Calculated properties

r2SCAN predicts that Hf5Sn3 (space group P63/mcm) has a volume of 21.8 A^3/atom. In experiments on it, the volume is 22.19 Å³/atom (diffraction).

PBEsol+DMFT at 600 K with no U on the anions, paramagnetic, from the conductivity under 0.5 eV predicts that AlTi4N3 MAX phase (double counting: following, bands: pbesol, kelvin: 600, wavelength: 5000) has an effective plasma frequency ω_p from the DMFT optical spectral weight below 0.5 eV of 3.11 eV.

r²SCAN+U with independent particles and r²SCAN+U's gap, at long wavelengths predicts that Y5W2O12 (space group C2/m) has a zero-frequency birefringence at the independent-particle level of 0.409 and a zero-frequency IPA refractive index n(0) of 2.24.

r2SCAN predicts that the Mn2FeSn3 (110) surface (space group Cmmm) has a surface formation energy of 1.06 J/m².

r2SCAN predicts that Ti2GeO6 (space group P42/mnm) has a ρ_calc of 4.84 g/cc, an energy relative to the most stable decomposition products of 33 meV atom⁻¹ and a cohesive energy (E_coh) of 6.14 eV/atom.

r²SCAN+rVV10 predicts that RbV3O8 (space group P21/m) has a κ_ph,a (300 K, r2SCAN BTE) of 2.54 W/(m·K), a lattice thermal conductivity along the b axis at room temperature (BTE, r2SCAN) of 2.18 W/(m·K), a lattice thermal conductivity κ_L in the c direction at room temperature from the phonon BTE with the r2SCAN functional of 1.15 W/(m·K), a Λ at κ_cum/κ_L = 0.5 (r2SCAN phonon BTE, 300 K) of 9.1 nm, an isotropic average of the lattice thermal conductivity tensor at room temperature without isotopic disorder (phonon Boltzmann equation, r2SCAN meta-GGA) of 1.97 W/(m·K) and a four-phonon scattering fraction for heat-carrying modes at room temperature from the Boltzmann transport equation with r2SCAN of 9.5 %.

r²SCAN+U gives Ba2YFeO5 (space group P21/c) a formation energy per atom of -2.95 eV/atom.

isotropic Eliashberg theory in r²SCAN predicts that Ti2AlGe3 (space group Amm2) has an isotropic Eliashberg T_c (r2SCAN, SOC-corrected where applicable) of 0.0 K.

r²SCAN+rVV10 gives the ordered Hg0.25Cd0.75Te (001) surface (space group I-42m) a surface formation energy of 0.44 J/m².

r²SCANh predicts that Ba2HfO4 (space group I4/mmm) has a magnetic moment of 0.00 Bohr magnetons per atom.

phonons at Γ and the response to a field (r²SCAN+rVV10) gives SrZnOSe (space group P63mc) (temperature: 600, bands: hse06, carriers: holes, doping: 19) an AMSET input static dielectric constant ε_0 of 10.1 and a ħω_po of 36 meV.

r²SCAN+rVV10, calibrated gives Tb3CuSnSe7 (space group P63) a ¹¹⁹Sn isomer shift of 1.64 mm/s.

HSE06 gives Cu2ZnSiTe2Se2 (space group C2) a maximum phonon frequency ω_max at Γ (HSE06, no NAC) of 376 1/cm, an integrated molar absorption coefficient of the strongest IR line at the HSE06 level of 324 km/mol per formula unit, a ΣI_IR/V (all modes, HSE06) of 6.80 km/mol per Å³, a fraction of the total IR intensity in the strongest line (HSE06) of 25 % and a strongest IR-active phonon frequency from the HSE06 hybrid functional of 376 1/cm.

r²SCAN+U+rVV10 predicts that Mg2VWO6 (space group P1) has a shear modulus of 97 GPa and an E-modulus of 248 GPa.

Boltzmann equation in the hybrid HSE06 predicts that Sr2Sn3O8 (space group P63mc) has a coherence fraction κ_C/κ_L at room temperature (HSE06, BTE) of 6.32 %, a lattice thermal conductivity anisotropy κ_max/κ_min at room temperature (HSE06) of 1.38, a smallest eigenvalue of the HSE06 κ_l tensor at room temperature of 4.32 W/(m·K), a mean fractional phonon linewidth ⟨Γ/ω⟩ at room temperature from HSE06 of 1.6 % and an average lattice thermal conductivity at room temperature from the Boltzmann transport equation (HSE06) of 5.41 W/(m·K).

r²SCAN+rVV10, for the best-conducting or the mean polarisation gives Nd2InGa2 (space group P4/mbm) (remark: above a zero of ε1 at 0.48 eV that is too damped to count) a lowest plasmon resonance energy (max-conductivity or avg. polarization) of 13.03 eV.